First-principles data

MgCd2 [No. 227] was studied in LDA, where its DOS within ~0.2 eV of E_F equals 0.259 states/eV per atom. K2Sn2CS [No. 156] (+2.25% shear, axes [1-100] and [0001]) was studied in PBEsol, where its DOS within ~0.2 eV of E_F equals 0.726 states/eV per atom. La2Ag4PbGa [R-3m] (+3.6% shear strain between [1-100] and [0001]) was studied in LDA, where its DOS within ~0.2 eV of E_F equals 0.303 states/eV per atom, its strain energy E_s equals 0.465 meV/atom and its shear stress component equals 0.333 GPa. Within PBEsol, cinnabar-phase mercuric selenide is found to have a DOS within ~0.2 eV of E_F of 0.413 states/eV per atom. Within PBE, Mo3Fe3Sn2 [No. 166] is found to have a DOS within ~0.2 eV of E_F of 0.700 states/eV per atom, a DOS spin polarization near E_F of 9.40 % and a maximum site-projected spin moment of 2.386 Bohr magnetons. Within PBE, InH2Cl [No. 191] is found to have a DOS within ~0.2 eV of E_F of 0.153 states/eV per atom and a Fermi velocity averaged over the Fermi surface of 9.362 10⁵ m/s. alpha-Zr [P63/mmc] was studied in PBE, where its DOS within ~0.2 eV of E_F equals 1.016 states/eV per atom, its arithmetic mean of the Voigt and Reuss shear moduli equals 34.14 GPa, its isotropic Young's modulus in the Voigt–Reuss–Hill (VRH) scheme equals 91.32 GPa, its C11 equals 143.4 GPa, its C12 equals 64.89 GPa and its C13 equals 66.05 GPa. Experiment gives it a shear modulus of 35 GPa (hcp), a Young's modulus of 98 GPa (hcp), a C11 of 143.4 GPa (single crystal, ultrasonic), a C12 of 72.8 GPa (hcp, single crystal, 298 K) and a C13 of 64.8 GPa (α, single crystal, 73 K). Within PBEsol, ordered HgS0.5Te0.5 [No. 160] is found to have a DOS within ~0.2 eV of E_F of 0.085 states/eV per atom, an arithmetic mean of the Voigt and Reuss shear moduli of 13.24 GPa, an isotropic Young's modulus in the Voigt–Reuss–Hill (VRH) scheme of 36.37 GPa, a C11 of 69.67 GPa, a C12 of 36.75 GPa and a C13 of 34.87 GPa. Within r2SCAN, an atomically thin sheet of HfSnSe2Te2 (ε_biax = +4.8% in plane) (remark: doubtful) is found to have a DOS within ~0.2 eV of E_F of 0.223 states/eV per atom. Within PBE, PdAg3Au2Sn2 [No. 6] (+0.5% equibiaxial strain in (010)) is found to have a DOS within ~0.2 eV of E_F of 0.307 states/eV per atom, a strain energy E_s of 0.223 meV/atom and a half-trace of the in-plane stress tensor (compression negative) of 0.484 GPa. Within PBE, Ba2CrVS6 [No. 164] (fixed Ba2TiVS6 cell) is found to have a DOS within ~0.2 eV of E_F of 0.359 states/eV per atom, a DOS spin polarization near E_F of 51.77 % and a maximum site-projected spin moment of 2.203 Bohr magnetons. MgAl [No. 166] (uniaxial strain ∥ [1-100]: +0.5%) was studied in PBEsol, where its DOS within ~0.2 eV of E_F equals 0.413 states/eV per atom, its Fermi velocity averaged over the Fermi surface equals 11.82 10⁵ m/s, its strain energy E_s equals 0.113 meV/atom and its uniaxial tensile stress (negative in compression) equals 0.393 GPa. Within r2SCAN, CdGa2As2 [No. 65] (under 4 GPa) (remark: doubtful) is found to have a DOS within ~0.2 eV of E_F of 0.357 states/eV per atom. Sn2HfRuO6 [No. 123] was studied in r2SCAN, where its DOS within ~0.2 eV of E_F equals 0.225 states/eV per atom, its DOS spin polarization near E_F equals -84.78 % and its maximum site-projected spin moment equals 1.433 Bohr magnetons. NiPt [No. 187] was studied in PBEsol, where its DOS within ~0.2 eV of E_F equals 1.721 states/eV per atom, its DOS spin polarization near E_F equals -73.88 %, its maximum site-projected spin moment equals 0.777 Bohr magnetons, its directionally averaged bare plasma frequency equals 6.233 eV, its Drude ħω_p (ab-plane component) equals 6.755 eV and its intraband plasma energy for polarisation parallel to the c axis equals 5.030 eV. In experiments on Ni0.5Pt0.5 (alloy, Fm-3m), the ordered moment is 0.28 μB (for Ni, magnetic diffuse neutron scattering). Within r2SCAN, WTiS3Se [P3m1] (on the lattice of WZrS3Se) is found to have a DOS within ~0.2 eV of E_F of 0.325 states/eV per atom.